Task: estimate the HSE06@PBE result for GeP in C2/m.
Answer: calculated minimum vertical band gap 0.796 eV
Experimentally, it has a band gap of 0.9 eV.

Q: What does HSE give for the (010) surface of Cd5Se2Te3 in Cm (6.9 Å film)?
A: The calculated minimum vertical band gap is 2.220 eV.

Q: What does GGA-PBEsol give for the (11-20) face of α-germanium telluride (6.2 Å film)?
A: The calculated minimum vertical band gap is 0.565 eV.

Q: What does HSE06@PBE give for the (11-20) face of Al2O3 (alumina) in R-3, #148 (9.7 Å film)?
A: The calculated minimum vertical band gap is 5.430 eV.
Experiment gives bulk Al2O3 (α, R-3c) a band gap of 8.8 eV (300 K).

Q: What does HSE give for rock salt sodium bromide?
A: The calculated minimum vertical band gap is 5.463 eV.
As measured, it has a band gap of 7.5 eV (NaCl structure).

Task: estimate the PBE0@PBE result for the (11-20) face of ordered Ga0.5Al1.5O3 in R-3, #148 (9.7 Å film).
Answer: calculated minimum vertical band gap 5.694 eV
When Ga0.5Al1.5O3 (alloy, R-3c) is measured, the band gap is 7.88 eV (film, XPS energy-loss onset).

Task: estimate the DFT-LDA result for the (010) face of ordered Hf0.5Zr0.5O2 in Pmmn, #59 (3.5 Å film).
Answer: calculated minimum vertical band gap 3.636 eV

Q: What does PBEsol+D3(BJ) give for a sheet of MgCd2Cl6 in P-31m (2 layers)?
A: The calculated minimum vertical band gap is 3.943 eV.

Q: What does HSE give for ordered Sn0.5Ge0.5Se0.5Te0.5 in R3m, #160?
A: The calculated minimum vertical band gap is 0.697 eV.

Q: What does WC give for the (100) face of ordered PbS0.5Se0.5 in P4/nmm, #129 (8.5 Å film)?
A: The calculated minimum vertical band gap is 1.199 eV.
As measured, bulk PbS0.5Se0.5 (alloy, Fm-3m) has a band gap of 0.33 eV (300 K).

Task: estimate the PBE+D3(BJ) result for the (11-20) surface of InGaSbAs in R3m (8.8 Å film).
Answer: calculated minimum vertical band gap 0.744 eV

Q: What does r2SCAN+D4 give for InSbSe3 in R3m, #160?
A: The calculated minimum vertical band gap is 0.794 eV.
Experimentally, InSbSe3 (Pnma) has a band gap of 0.92 eV (optical measurement).